Calculated properties

When Ge₈Ni₅Sc₉ in Immm (r²SCAN geometry, a < b < c setting) is calculated with HSE06 + Boltzmann transport with a constant mean free path (remark: the same calculation in r2SCAN missed its lab check; a component's sign depends on the scattering that is assumed; may not be converged; so anisotropic that a polycrystal's value can lie far from the mean), the initial slope dρ_H/dB of the ordinary Hall resistivity for B ∥ a at 295 K (negative if electron-like) is -2.40 ×10⁻¹⁰ m³/C, the ordinary Hall coefficient R0 at 295 K in a weak field parallel to b (negative for electron-like carriers) is -0.735 ×10⁻¹⁰ m³/C, the ordinary Hall resistivity per unit field ρH/B at 295 K for weak B along c (negative for electron-like conduction) is 2.11 ×10⁻¹⁰ m³/C and the direction-averaged initial slope dρ_H/dB of the ordinary Hall resistivity at 295 K (negative if electron-like) is -0.341 ×10⁻¹⁰ m³/C.
We ran DFT-r2SCAN on polar orthorhombic (Pca21) Hf0.5Zr0.5O2 with Y on 6.25% of the cation sites and compensating vacancies on 1.56% of the O sites ((111) film at +3% biaxial strain, one quasi-random Hf15Zr15Y2O63 cell, single domain, axis 1 the long one and 3 along the polarization as counted from fluorite) (remark: not checked against measurements; the polar phase is strongly distorted) and found that its C11 is 173 GPa, its C22 is 328 GPa, its C33 is 341 GPa, its C23 is 83 GPa, its C13 is 25 GPa and its C12 is 37 GPa.
We ran r2SCAN+rVV10 on H₂S on the bare (001) surface of anatase TiO₂ (adsorbed without dissociation, 0.78/nm²) (remark: the real surface's reconstruction is left out; at best metastable, as a reacted form is lower in r2SCAN+rVV10; a bond of the surface opens) and found that its shortest S_ads–Ti_surf bond distance is 2.61 Å and its largest change in S-H bond length on adsorption is 0.010 Å.
We ran r2SCAN+rVV10 on EtNH2 adsorbed on amorphous Al2O3 with 7.2 OH per nm² (adsorbed without dissociation, 0.90/nm²) (remark: one small patch, and a learned potential made the glass; the surface is metastable, as it has a lower form) and found that its substrate deformation energy E_def,sub is 0.47 eV, its E(adsorbate in adsorbed geometry) − E(relaxed free adsorbate) is 0.02 eV, its interaction energy of the strained adsorbate and surface in the distortion/interaction analysis is -1.97 eV and its ΔEc,nl on adsorption (nonlocal dispersion term) is -0.23 eV.
When the NH₃-promoted aqueous-phase hydrolysis of the Si-O linkage in the Si(OH)₃-OSi(OH)₃ cluster representing SiO₂ (explicit solvation by 3 further H2O, 1 mol dm⁻³ etchant, by an associative mechanism) is calculated with ωB97M-V/SMD//B3LYP-D4 (remark: this method missed its lab check; the change with temperature is unreliable), the ΔG‡ at 80 °C (maximum rise in G from the reactants or any prior minimum) is 66.6 kJ/mol and the log10(k_Eyring/s⁻¹) per bond at 80 °C with 1 mol/L etchant is 3.0.
We ran DFT-r2SCAN on N-decorated O vacancy near the interface of amorphous Al₂O₃ on amorphous InGaZnO₄ (6.4 Å deep in a-InGaZnO₄, measured from interface 1) (remark: one site in one model; the defect moves or rebonds away from this site; a lower structure may be missing; includes a wider rearrangement of the stack; not checked against measurements) and found that its ΔE of the passivation reaction with N₂ molecules as reference, EF = midgap of a-InGaZnO₄ (ΔE < 0 exothermic) is 1.70 eV and its passivation reaction energy with NH₃ as source and 3/2 H₂ as by-product, EF at mid-gap of amorphous InGaZnO₄ (negative if exothermic) is 2.69 eV.
We ran RPBE ΔSCF on r2SCAN+rVV10 geometries on an O atom (bonded to Mo, and to Rh of the surface; one of 2 alike) of intact adsorbed MoO2Cl2 on clean Rh(111) surface (adsorbate coverage of 1.01 per nm²) (remark: not checked against measurements; at best metastable, as a reacted form is lower) and found that its O 1s core-level shift (CLS) from O bound to Mo in gas-phase MoO₂Cl₂ after conversion to the vacuum scale by adding the adsorbate-free surface's work function is -3.32 eV.
We ran rev-vdW-DF2//r2SCAN+rVV10 on the reaction [C2H2N3]* + MoO2Cl2 → Cl* + [C2H2N3]MoO2Cl at a full inhibitor layer of 1,2,4-triazole (bound by triazole + NH2* → C2H2N3* + NH3; 3.4 per nm²) on amorphous Si₃N₄ with 4.3 NH₂ and 4.3 NH per 100 Å² of surface (1.16 nm² periodic slab model) (remark: not checked against measurements; an unconfirmed saddle; its edge-sharing tetrahedra may be unusually reactive; one patch of a glass that a learned potential made; the slab has a lower form) and found that its apparent activation energy relative to the separated reactants is 0.72 eV and its transition-state energy relative to the adsorbed state is 1.81 eV.
We ran r2SCAN+rVV10 on the reaction SiH4(g) → SiH3* + H* (dissociative adsorption; SiH3 goes to the C atom and H to the Si atom) at an atom of a step's edge and a top atom bonded to it (bare Si and bare C) on stepped 4H-SiC(0001̄) surface with bilayer steps, H-terminated except at the reaction site (2.62 nm² simulation cell) and found that its Si-C internuclear distance across the new bond in the optimized product structure is 1.86 Å and its H-Si internuclear distance across the new bond in the optimized product structure is 1.50 Å.
When Heusler GaHfNi₂ is calculated with DFT-r2SCAN, the unit-cell edge length a is 6.023 Å. In the lab, GaHfNi2 (Fm-3m) shows a = 6.045 Å (diffraction).
We ran HSE06 on r2SCAN geometries on an O atom (bonded to 1 In, 1 Ga and 1 Zn; 2.61 Å from the defect) at interstitial H (charge -1; as a hydroxyl; nearest metals Ga at 2.4 Å, In at 2.6 Å, Zn at 2.9 Å, Ga at 3.1 Å and Ga at 3.3 Å) in amorphous multicomponent oxide with In, Ga and Zn cations in a mole ratio of 1:1:2 (remark: such values missed their lab check; a learned potential made the glass; metals trap two of the electrons, and in HSE06 such forms are almost never as stable as charge +1; includes a lasting rearrangement of the glass; the sign means little, as η is near 1) and found that its C_Q (e²qQ/h) of ¹⁷O is 4.84 MHz.
We ran dielectric-dependent range-separated hybrid r2SCAN on a vacancy of N in free-standing monolayer ZrNCl (β) (remark: a shallow level, mostly set by the cell's size; depends on the cell's size; such values missed their lab check) and found that its ε(1+/0) − Ev is 3.09 eV, its Ec − ε(1+/0) is 0.79 eV and its (+1/0) transition level referenced to vacuum is -4.88 eV.
We ran ωB97X-D3(BJ) on gaseous SiH2(OH2)⁻ (doublet, in loosely held pieces, anion of: aquadihydridosilicon) and found that its Si partial atomic charge (Hirshfeld) is -0.50 e and its spin population (Hirshfeld) of the silicon atom is 0.91.
We ran r2SCAN+rVV10 on a surface Mo atom (bonded to H and 10 Mo, and to 2 C and Ru of the adsorbate; 0.1 Å above the adsorbate-free surface's top heavy atom) beside intact adsorbed (benzene)(1,3-cyclohexadiene)ruthenium on bare Mo(110) (coverage 0.89 per nm²) (remark: partly dissociated, with a bond stretched by over 18%) and found that its Mo–H bond length is 2.02 Å, its minimum bond distance r_min(Mo–Mo) is 2.67 Å, its maximum Mo–Mo bond length is 3.35 Å, its shortest Mo(surface)–C(adsorbate) bond length is 2.29 Å, its longest Mo–C bond length to the adsorbate is 2.33 Å and its Mo(surface)-Ru(adsorbate) bond distance is 2.87 Å.
We ran r2SCAN+rVV10 on the etch step (*GeH)(*Si)2SiH + HF(g) → (*Si)2SiHF + *GeH2 (HF breaking the Si-Ge dimer bond) on Si0.5Ge0.5(100)-(2×1), with one H on each dimer atom (at the Si that starts bonded to H at 1.49, Si at 2.35, Si at 2.36 and Ge at 2.46 Å, whose 2.46 Å bond breaks, 1.22 nm² cell) (remark: one random arrangement of the alloy) and found that its change in outward dipole moment per cell from the initial surface to the transition state is -0.04 e Å, its partial atomic charge (Hirshfeld) of the reacting Ge in the transition structure is 0.00 e, its partial atomic charge (Hirshfeld) of the reacting Si in the transition structure is 0.16 e, its partial atomic charge (Hirshfeld) of the reacting F in the transition structure is -0.11 e, its partial atomic charge (Hirshfeld) of the reacting H in the transition structure is 0.10 e and its shift in the cell's outward dipole moment in the adsorbed-product state, referenced to the surface before the step is -0.10 e Å.
When Oᵢ–Oᵢ in beta-Ga₂O₃ (charge -2, atom: O with 1 O at 1.43 Å and 2 Ga at 1.89 to 2.10 Å, part of the defect) is calculated with r2SCAN ΔSCF (remark: such values missed their lab check), the O 1s binding energy minus its site-averaged value in the defect-free lattice is 0.37 eV, the O 1s BE shift due to initial-state effects, relative to the pristine bulk value averaged over O sites is 0.31 eV and the ΔEB(O 1s) due to final-state effects (vs. site-averaged O in the pristine host) is 0.06 eV.
When a Zn atom (neighbours O at 1.92, 1.95, 1.98 and 2.01 Å; nearest metal Ga at 3.01 Å; 3.26 Å from the defect) at an O vacancy (charge +2; the missing O was bonded to 1 In, 1 Ga and 1 Zn; nearest metals Zn at 2.4 Å, In at 2.5 Å, Ga at 2.8 Å, Zn at 3.1 Å and Zn at 3.3 Å) in amorphous multicomponent oxide with In, Ga and Zn cations in a mole ratio of 1:3:2 is calculated with DFT-r2SCAN (remark: such values missed their lab check; a learned potential made the glass), the C_Q (e²qQ/h) of ⁶⁷Zn is 16.4 MHz and the EFG tensor asymmetry is 0.85.
When an O atom (bonded to 3 In; 3.61 Å from the defect) at interstitial H (charge -1; as a hydroxyl; nearest metals In at 2.7 Å, In at 2.8 Å, In at 2.9 Å, In at 3.0 Å and In at 3.1 Å) in amorphous form of In₂O₃ is calculated with HSE06 on r2SCAN geometries (remark: such values missed their lab check; a learned potential made the glass; it may ionize in a larger cell; metals trap two of the electrons, and in HSE06 such forms are almost never as stable as charge +1), the C_Q (e²qQ/h) of ¹⁷O is 5.32 MHz.
We ran ωB97M-V/SMD//B3LYP-D4 on the aqueous cleavage of the Si-O bond of SiH(SiH3)2-OH (a cluster model of silicon) by H3PO4 (3 further explicit waters, etchant at 1 mol/L, direct path with no adduct) (remark: this method missed its lab check) and found that its reactant complex (RC) electronic energy relative to infinitely separated reactants is -39.1 kJ/mol, its electronic energy of the transition state relative to the separated reactants (Si-O forms, Si-O breaks and 3 H transfers) is -0.3 kJ/mol and its relative electronic energy of the product complex (separated reactants set to zero) is -47.4 kJ/mol.
When the reaction C2H4* → 2 CH2* on Si/Ti-terminated C54-TiSi2(131) (axes a < b < c) is calculated with rev-vdW-DF2 (remark: not checked against measurements), the reaction energy E_rxn, non-interacting separate adsorbates is -0.23 eV.
We ran DFT-r2SCAN on an O atom (bonded to 1 In and 2 Ga; 3.18 Å from the defect) at interstitial H (charge +1; as a hydroxyl; nearest metals Ga at 2.3 Å, Ga at 2.6 Å, In at 2.8 Å, In at 3.1 Å and In at 3.1 Å) in amorphous InGaZnO₄ generated with a cooling rate of 3 K/ps (remark: not checked against measurements; a learned potential made the glass; without the cell's charged background, about 0.2 eV higher per unit of positive charge; with the core hole its sign may differ) and found that its O 1s BE shift (initial state only) vs. mean O BE of the defect-free film is 0.64 eV and its initial-state O 1s core-level shift (CLS) from the same atom's binding energy in the pristine structure is 0.18 eV.
When one Mn atom on free-standing monolayer 1H-WS2 with O in place of one S of the upper face (where it lands from above) is calculated with r2SCAN+rVV10 (remark: this method missed its lab check), the h above the central plane of the sheet is 2.94 Å.
When the gas-phase dissociation GaH3(NHMe2) → GaH3 + HNMe2 is calculated with ωB97M-V//ωB97X-D3(BJ) (remark: not checked against measurements), the bond strength (BDE, 0 K) is 1.03 eV.
When B(As) in B3 AlAs (in the q = -2 charge state) is calculated with DFT-HSE06, the direction-independent on-site spring constant k of boron is 14.7 eV/Å².
We ran DFT-PBEsol on Al,Nb-codoped polar orthorhombic HfO₂ (Pca2₁) with 6.25% Al and 6.25% Nb on the cation sites (σ = 0, Hf₂₈Al₂Nb₂O₆₄ SQS (one configuration), monodomain, direction 1 = longest axis, direction 3 = +P defined from the fluorite structure) (remark: not checked against measurements) and found that its stress-form piezoelectric constant (e33) is -1.50 C/m2, its stress-form piezoelectric constant (e31) is -2.31 C/m2, its stress-form piezoelectric constant (e32) is -1.64 C/m2, its stress-form piezoelectric constant (e15) is -0.40 C/m2 and its stress-form piezoelectric constant (e24) is 0.74 C/m2.
We ran scalar-relativistic r2SCAN on the gallium–antimony neutral-atom pair in isolation (head-on impact, CM-frame energies, lowest electronic state obtained) (remark: not checked against measurements) and found that its r_min at 1000 eV is 0.644 Å and its r_min at 3000 eV is 0.4608 Å.
When the gas-phase dissociation B(NMe2)2 → B(NMe2) + NMe2 is calculated with r2SCAN-D4//ωB97X-D3(BJ) (remark: not checked against measurements), the bond strength (BDE, 0 K) is 3.42 eV.
When the aluminum–hafnium neutral-atom pair in isolation (most stable electronic state found, plus sign indicates excess positive charge on the Hf side) is calculated with scalar-relativistic r2SCAN, the dipole moment with the atoms 1.2 Å apart is 2.92 D, the dipole moment with the atoms 1.3 Å apart is 1.82 D, the dipole moment with the atoms 1.4 Å apart is 1.86 D, the dipole moment with the atoms 1.5 Å apart is 1.87 D, the dipole moment with the atoms 1.6 Å apart is 1.85 D and the dipole moment with the atoms 1.8 Å apart is 1.86 D.
When single Hf atom on defective monolayer h-BN (free-standing, single N vacancy) is calculated with rev-vdW-DF2 on r2SCAN+rVV10 geometries (remark: not checked against measurements; a trap on the path costs more to leave; from below, a trap on the path costs more to leave; the highest hop lies on one face, not in the crossing; leaving the opening costs more), the penetration barrier from above, relative to the landing site is 1.94 eV and the energy barrier for penetration through the sheet from below, measured from the landing site is 1.95 eV.
We ran r2SCAN on HSE06 geometries on Mg(Ga) in wurtzite GaN (charge 0, spin 1/2, about C1 symmetry, nucleus: N with 3 Ga at 1.90 to 1.91 Å and 1 Mg at 2.05 Å, with the most spin, mean of 2 alike) (remark: may not be the lowest state of this charge; the cell is far too small for this state) and found that its e²Qq/h (¹⁴N) is -1.69 MHz and its Voronoi spin population of the atom is 0.042 electrons.
We ran PBE0-D3(BJ)/SMD//B3LYP-D4 with no outer waters on the reaction [Au(H₂O)₂]⁺ + NH₂OH ⇌ [Au(NH₂OH)(H₂O)]⁺ + H₂O in aqueous solution (ligand, in any protonation state: hydroxylamine) (remark: the same calculation in ωB97M-V/SMD missed its lab check; the method's mean absolute error on like measurements is 8.8 log units) and found that its log10 of the association constant at 25 °C is 11.8.
When the initial uptake of tetraisopropoxohafnium after the inhibitor aniline (100 Pa; a full layer wherever it stays) on clean W(110) vs. a-Si₃N₄ bearing 4.3 NH₂/nm² and 4.3 NH/nm² (P_prec = 10 Pa) is calculated with transition-state theory on rev-vdW-DF2//r2SCAN+rVV10 (no better than guessing on published processes) (remark: this method missed its lab check on sticking probabilities; first steps on ideal surfaces, not a film's selectivity; one patch of a glass that a learned potential made; the slab has a lower form; this approach missed its lab check on selectivity; uptake on W(110) may be too high), the log10(R_W(110)/R_Si₃N₄) for uptake at 150 °C is 0.1, the log10(R_W(110)/R_Si₃N₄) for uptake at 250 °C is 1.2 and the log10(R_W(110)/R_Si₃N₄) for uptake at 350 °C is 1.1.